Calculated properties

With r2SCAN meta-GGA, we obtain for Ni7 Pt5 [P2] a density of states within about 0.4 eV of the Fermi level of 0.926 states/eV per atom, a spin polarisation near the Fermi level of -59.39 % and a largest spin moment on one atom of 0.929 μB.

Calculations on V3 Zn1 [Pm-3m] (ferromagnetic order) with r2SCAN meta-GGA yield a density of states within about 0.4 eV of the Fermi level of 0.875 states/eV per atom, a spin polarisation near the Fermi level of -8.47 % and a largest spin moment on one atom of 0.528 μB.

With PET-OMAD-S (machine-learned potential), we obtain for α-Bi ((10-10)-plane biaxial strain: -2%) a volume of 33.7 Å³ per atom. Experimentally, unstrained Bi (R-3m) has a volume of 35.39 Å³/atom (diffraction).

With HSE06 hybrid DFT, we obtain for Hg1 Se4 Te2 Zn5 [P31m] an energy of formation of -0.68 eV per atom.

With HSE06 hybrid DFT, we obtain for Zr3Ti3Pb2 [P-6m2] a density of states within about 0.2 eV of the Fermi level of 0.682 states/eV per atom.

With DFT (PBEsol), we obtain for Al1 Ba1 Cu2 [R-3m] a density of states within about 0.2 eV of the Fermi level of 0.547 states/eV per atom, a mean Fermi velocity of 5.401 10⁵ m/s, a shear modulus (Hill average) of 22.99 GPa, a Young's modulus (Hill average) of 60.44 GPa, an elastic constant C11 of 128.2 GPa and an elastic constant C12 of 43.11 GPa.

With RPA@r2SCAN, we obtain for WCoNi2 [I4/mmm] an energy of formation of 0.02 eV per atom.

With DFT (PBEsol), we obtain for Ti2 W5 [C2/m] (+0.8% uniaxial deformation along [010]) a density of states within about 0.2 eV of the Fermi level of 0.789 states/eV per atom, an energy relative to the unstrained cell of 0.875 meV/atom and a uniaxial stress, positive in tension of 2.429 GPa.